ordered Hf0.5Ti0.5Si(010) slab [#26], 5.1 Å thin film by RPBE → electronic density of states near the Fermi level (within about 0.2 eV) 1.077 states/eV per atom
AgAuPt2 [#12] by GGA-PBEsol → electronic density of states near the Fermi level (within about 0.2 eV) 0.490 states/eV per atom, polycrystalline shear modulus in the Voigt-Reuss-Hill approximation 60.44 GPa, VRH Young's modulus 165.7 GPa, isotropic Poisson ratio (VRH) 0.371, speed of sound (longitudinal, polycrystalline) 4.011 km/s, S-wave velocity of the polycrystalline material 1.817 km/s
NbSnS2Se2 [P2/m] by LDA (remark: doubtful: the cell's symmetry or starting geometry may have kept it from a lower structure) → electronic density of states near the Fermi level (within about 0.2 eV) 0.473 states/eV per atom
face-centered cubic Au(001) slab, 10.4 Å thin film by GGA-PBEsol → electronic density of states near the Fermi level (within about 0.2 eV) 0.307 states/eV per atom
NiAs-type BiNi(10-10) slab, 10.7 Å thin film by GGA-PBEsol (remark: doubtful: the k-mesh, or the interpolation on it, may be too coarse) → electronic density of states near the Fermi level (within about 0.2 eV) 0.688 states/eV per atom
dhcp Ag(0001) slab, 16.3 Å thin film by revPBE → electronic density of states near the Fermi level (within about 0.2 eV) 0.286 states/eV per atom
Ni2Si(110) slab [#225], 9.4 Å thin film by r²SCAN → electronic density of states near the Fermi level (within about 0.2 eV) 0.490 states/eV per atom
Al2In2Sr [#44] by GGA-PBE → electronic density of states near the Fermi level (within about 0.2 eV) 0.267 states/eV per atom
Ni6SiSe2(100) slab [#107], 7.1 Å thin film by GGA-PBE → electronic density of states near the Fermi level (within about 0.2 eV) 0.895 states/eV per atom
TiSi(010) slab [#65], 16.5 Å thin film by LDA (VWN) → electronic density of states near the Fermi level (within about 0.2 eV) 0.652 states/eV per atom
Ni2BaAsP(100) slab [#107], 7.9 Å thin film by WC → electronic density of states near the Fermi level (within about 0.2 eV) 0.838 states/eV per atom
gupeiite (Fe3Si) by GGA-PBE → electronic density of states near the Fermi level (within about 0.2 eV) 0.782 states/eV per atom, average Fermi velocity 2.404 10⁵ m/s, spin polarization P close to the Fermi level -2.98 %, max. atomic spin moment ms 2.479 μB; vs measured: ordered moment 2.4 μB (for Fe)
CrCS(100) slab [#31], 7.2 Å thin film by GGA-PBEsol (remark: doubtful) → electronic density of states near the Fermi level (within about 0.2 eV) 0.466 states/eV per atom
NiFeB [#69] by GGA-PBEsol → electronic density of states near the Fermi level (within about 0.2 eV) 0.806 states/eV per atom, spin polarization P close to the Fermi level -10.84 %, max. atomic spin moment ms 1.671 μB
Al4ZnAg2Pd(010) slab [#38], 4.5 Å thin film by GGA-PBEsol → electronic density of states near the Fermi level (within about 0.2 eV) 0.517 states/eV per atom
TlMgLi2 [#225] by optB86b-vdW → electronic density of states near the Fermi level (within about 0.2 eV) 0.306 states/eV per atom, average Fermi velocity 10.14 10⁵ m/s
VTa2C3(10-10) slab [#164], 5.4 Å thin film by GGA-PBE → electronic density of states near the Fermi level (within about 0.2 eV) 0.410 states/eV per atom
RuGeO4 [#65] by GGA-PBEsol → electronic density of states near the Fermi level (within about 0.2 eV) 0.521 states/eV per atom, polycrystalline shear modulus in the Voigt-Reuss-Hill approximation 111.2 GPa, VRH Young's modulus 289.4 GPa, isotropic Poisson ratio (VRH) 0.302, speed of sound (longitudinal, polycrystalline) 7.717 km/s, S-wave velocity of the polycrystalline material 4.112 km/s
In, slab cut parallel to the (0001) plane, about 14 Å thick, with germanium in place of the outermost indium by GGA-PBEsol (remark: doubtful) → electronic density of states near the Fermi level (within about 0.2 eV) 0.519 states/eV per atom
Pt2GeSi [Pmn21], (100) surface, 5.5 Å film by GGA-PBEsol → electronic density of states near the Fermi level (within about 0.2 eV) 0.437 states/eV per atom
fcc Co(001) slab, 19.3 Å thin film by GGA-PBEsol → electronic density of states near the Fermi level (within about 0.2 eV) 1.145 states/eV per atom, spin polarization P close to the Fermi level -74.18 %, max. atomic spin moment ms 1.806 μB
2H-TaS2, isolated sheet, 3 layers thick by LDA → electronic density of states near the Fermi level (within about 0.2 eV) 0.745 states/eV per atom
Hg2PI [R3m], sheet, 3 layers by vdW-DF-cx → electronic density of states near the Fermi level (within about 0.2 eV) 0.038 states/eV per atom
Ru2CrLi(110) slab [#225], 4.1 Å thin film by r²SCAN (remark: doubtful) → electronic density of states near the Fermi level (within about 0.2 eV) 1.148 states/eV per atom